{"compound": "ordered Zr0.5Ti1.5B", "space_group": "P-1", "system": "(100) in-plane biaxial strain of -0.75%", "method": "r2SCAN meta-GGA", "longest Zr bond length in the first coordination shell [Å]": 2.526, "(100) out-of-plane strain [%]": 0.329}
{"compound": "Xe", "space_group": "Im-3m", "method": "rVV10", "remark": "doubtful", "hole eff. mass (directional harmonic avg.) [m0]": 1.168}
{"compound": "ordered Ta1.5Nb0.5O5", "space_group": "Cm", "system": "(001) in-plane biaxial strain of -1.6%", "method": "r2SCAN meta-GGA", "electron effective mass m* [m0]": 0.76}
{"compound": "SnMgLi2S4", "space_group": "I-4", "method": "DD-RSH-CAM", "calculated bandgap [eV]": 4.43}
{"compound": "Ni2Pd2GeSi", "space_group": "P4/mmm", "method": "MACE-MPA-0 (machine-learned potential)", "formation energy per atom [eV per atom]": -0.40}
{"compound": "ordered PbS0.5Te0.5", "space_group": "P4/mmm", "method": "MACE-MPA-0 (machine-learned potential)", "formation energy per atom [eV per atom]": -0.41}
{"compound": "Pt6NiFe", "space_group": "I4/mmm", "method": "DFT (PBEsol)", "V/N [Å3/atom]": 14.1}
{"compound": "CsScTe2", "space_group": "Ama2", "system": "on the lattice of CsAlTe2", "method": "r2SCANh", "calculated smallest direct gap [eV]": 2.200}
{"compound": "Pb2TiLiO6", "space_group": "R3", "system": "[1-100] axis strained uniaxially by +3%", "method": "DFT (PBEsol)", "V/N [Å3/atom]": 12.7}
{"compound": "AlPO4", "space_group": "P21", "method": "DFT (PBEsol)", "V/N [Å3/atom]": 15.9, "measured": "AlPO4 (P3221): volume = 12.88 Å³/atom (298 K, diffraction)"}
{"compound": "ordered Sn0.5Ge0.5O2", "space_group": "Cmmm", "method": "DFT (PBEsol)", "remark": "without LO-TO splitting", "highest optical phonon frequency at Γ [cm⁻¹]": 774}
{"compound": "Sc2BaS4O12", "space_group": "P-1", "method": "HSE06 hybrid DFT", "formation energy per atom [eV per atom]": -2.25}